formula & symmetry & functional & remark & result & lab value \\
\hline
layered perovskite Sr$_{2}$Nb$_{2}$O$_{7}$ & Cmc2$_{1}$ & PBE0 & - & V/N 13.9 Å3/atom & volume = 13.58 Å³/atom (diffraction) \\
RbAuI$_{3}$ & C2/m & PBE+D3 & - & calculated direct gap E$_{g}$^dir 0.46 eV & - \\
Tl$_{2}$Te$_{3}$ & Cc & revTPSS & - & cell parameter a 12.008 Å; b-axis lattice constant 6.625 Å; c 10.314 Å; angle between the a and c axes 123.26 degrees & - \\
Ti$_{4}$O$_{7}$ & P$\bar{1}$ & r2SCAN+D3 & in its own antiferromagnetic order & net magnetic moment μ 0.00 μB per atom & - \\
xenotime TmPO$_{4}$ & - & r2SCANh & - & elastic constant C$_{33}$ 410 GPa; elastic constant C$_{44}$ 89.4 GPa; elastic constant C$_{66}$ 23.4 GPa & C44 = 67 GPa (zircon, earlier measurement), C66 = 16 GPa (zircon, earlier measurement) \\
Ba$_{2}$V$_{4}$Te$_{3}$O$_{18}$ & C2/c & DFT-r2SCAN & - & formation energy per atom -2.26 eV per atom & - \\
UO$_{2}$ & Fm$\bar{3}$m & HSEsol & - & calculated direct gap E$_{g}$^dir 2.28 eV & band gap = 1.87 eV (approximate value) \\
LaB$_{6}$ & Pm$\bar{3}$m & vdW-DF2 & - & bulk modulus K 165 GPa & bulk modulus = 170 GPa (single crystal, 200 K, ultrasonic) \\
alpha-VIr & - & optB86b-vdW & - & formation energy per atom -0.54 eV per atom & - \\
Mn3O4 & I41/amd & vdW-DF3-opt2 & - & elastic constant C$_{33}$ 150 GPa; elastic constant C$_{44}$ 42.6 GPa; elastic constant C$_{66}$ 26.0 GPa & - \\
sellaite (MgF$_{2}$) & - & BLYP & - & bulk modulus K 89 GPa & bulk modulus = 101.6 GPa (rutile, isothermal, converted from adiabatic, ultrasonic) \\
B1 AgBr & - & SCAN & - & calculated VBM–CBM gap 1.19 eV & band gap = 2.69 eV (single crystal, indirect) \\